First-principles data

[HSE06+D3] ordered W0.5Mo0.5S0.5Se1.5 (P2_1/m), freestanding sheet, 2L: mean distance to the nearest neighbour = 2.447 Å, height between the outermost atoms = 9.826 Å, mean spacing of the layers = 6.498 Å
[r²SCAN] Pb6Se5(010) slab (C2/m), 6.3 Å slab: ionization potential = 4.9 eV
[PBEsol+DMFT] Fe4CoPt (P2/m): theoretical band gap = 0.0 eV
[HSE] TaCo2Al5(100) slab (I4/mmm), 3.9 Å slab (remark: doubtful: it includes the strain energy of another functional's geometry): surface energy = 1.9 J/m²
[r2SCAN+D4] MgH6Cu3O6Cl2 (P-3m1), neutral copper vacancy, 36 atoms/cell (remark: doubtful: the moment doesn't fit the electron count, so bands are partly filled on this k-mesh): net spin moment of the cell = 3.377 μB, largest spin moment on one atom = 0.698 μB
[GGA-PBEsol] beta-MoSi2 (P6222), Mn substituting for Mo, 1 in 9: theoretical gap between filled and empty levels = 0.000 eV
[HLE17] FeNi6 (R-3): density of states within about 0.2 eV of the Fermi level = 1.091 states/eV per atom, spin polarisation near the Fermi level = -77.91 %, largest spin moment on one atom = 3.075 μB
[HSE] ZrNbMn4(10-10) slab (P-3m1), 12.5 Å slab: work function = 3.9 eV
[DFT-LDA] PdPtSn2S8 (P-1): shear modulus (Hill average) = 32.93 GPa, Young's modulus (Hill average) = 83.84 GPa, Poisson's ratio (Hill average) = 0.273
[DFT-LDA] RhCoZnSn(110) slab (F-43m), 8.6 Å slab: net magnetic moment = 0.0 μB per atom
[rVV10] CeH2P2O6 (P-3m1), freestanding sheet, 1L nanosheet: ionization potential = 6.7 eV
[PET-OMat-S (machine-learned potential)] CsRb3Cd2Pb2 (Pm): volume = 47 Å³ per atom
[r²SCAN] Ni3CuAl4 (Pmmm), neutral aluminum vacancy (next to 4 Cu and 4 Ni), 32 atoms/cell: mean outward shift of the defect site's first shell of neighbours = -0.122 Å, largest shift of a host atom = 0.248 Å
[GGA-PBEsol] Mg2Cd3STe4 (Imm2): bulk modulus = 42 GPa
[HISS] Rh3Pd(110) slab (P4/mmm), 5.7 Å slab (remark: doubtful: it includes the strain energy of another functional's geometry): surface energy = 2.3 J/m²
[GGA-PBEsol] AlB2-type YB2 (P6/mmm): lattice constant a = 3.273 Å, lattice constant c = 3.825 Å [experiment: a = 3.29, c = 3.835 Å (diffraction)]
[GGA-PBEsol] Ta2CN(110) slab (Cmc2_1), 12.4 Å slab: surface energy = 3.1 J/m²
[HSE] Cd6SSe2Te3 (C222): theoretical widest gap near the Fermi level = 1.329 eV, theoretical gap between filled and empty levels = 1.329 eV
[HSE03] HfTaSe (P4/nmm), freestanding sheet, 1L nanosheet (remark: doubtful): density of states within about 0.2 eV of the Fermi level = 0.540 states/eV per atom
[r2SCAN+SOC] Ca3Mg3Pd5AuGa6 (P31m), middle dopant pair: density of states within about 0.4 eV of the Fermi level = 0.380 states/eV per atom
[r²SCAN] Ag5Cu3 (R-3m), palladium-on-silver substitution (site 2 of 3), substituted fraction x = 1/20: lattice constant a = 2.807 Å, lattice constant c = 53.31 Å, mean distance from the doped site to its 12 nearest neighbours = 2.850 Å, change in volume per atom = -0.599 %
[GGA-PBEsol] Ge6SiC (R3m): density of states within about 0.2 eV of the Fermi level = 0.085 states/eV per atom
[GGA-PBEsol] MgNi3B (Pm-3m), neutral nickel antisite on the magnesium site, 35-atom supercell, referenced to the pure elements: formation energy = 1.7 eV
[vdW-DF2] CoPtGe2 (P2_1/m), iron-on-cobalt substitution, substituted fraction x = 1/8 (remark: doubtful: it includes the strain energy of another functional's geometry): substitution energy = 0.4 eV
[GGA-PBEsol] Ti2TaNi2Al5(101) slab (P4/mbm), 3.6 Å slab: density of states within about 0.2 eV of the Fermi level = 0.831 states/eV per atom
[PET-OMat-S (machine-learned potential)] Ta3FeS6 (P6_322), cobalt-on-iron substitution, substituted fraction x = 1/4: substitution energy = 0.0 eV
[r²SCAN] B2 NiAl (Pm-3m), Pd substituting for Al, 1 in 16: lattice constant a = 2.867 Å, mean distance from the doped site to its 8 nearest neighbours = 2.577 Å, change in volume per atom = 0.674 %
[DFT-LDA] Ga5AlSn (P4/mmm), neutral gallium antisite on the tin site, 28-atom supercell, referenced to the pure elements (remark: doubtful: it includes the strain energy of another functional's geometry): formation energy = 0.1 eV
[BLYP] LaIr2PdAl4 (R-3m), (10-10) surface, 4.9 Å film (remark: doubtful): density of states within about 0.2 eV of the Fermi level = 0.505 states/eV per atom
[r2SCAN+SOC] CsHSe(100) slab (P2_1/m), 9.5 Å slab: ionization potential = 4.3 eV
[r²SCAN] orthorhombic YFeO3(001) slab (Pnma), 7.7 Å slab: net magnetic moment = 1.0 μB per atom
[OFR2] ordered Cs0.75K0.25VN2 (P-4m2): volume = 18 Å³ per atom